Computed values

[DFT (LDA)] 1T-SnSe2, isolated sheet, 1 layer: calculated direct band gap = 0.993 eV [experiment: bulk SnSe2 (CdI2 type, P-3m1): smallest direct gap 1.62 eV (single crystal, 300 K, forbidden direct transitions, optical absorption edge)]
[DFT (r2SCAN)] 3R-MoTe2, isolated sheet, 2 layers: calculated direct band gap = 1.104 eV [experiment: MoTe2 (P63/mmc): smallest direct gap 1.06 eV (roughly, as the A exciton's energy, at an unstated temperature, by spectroscopic ellipsometry, on exfoliated multilayer flakes)]
[DFT-PBEsol] NaLiC2 (Imm2), (100) surface, 8.1 Å film: calculated direct band gap = 3.564 eV
[hybrid DFT (HSE06)] ceria (CeO2), (111) slab, 9.3 Å film: calculated direct band gap = 3.669 eV [experiment: bulk CeO2 (cubic fluorite, Fm-3m): smallest direct gap 3.27 eV (powder, UV-vis absorption)]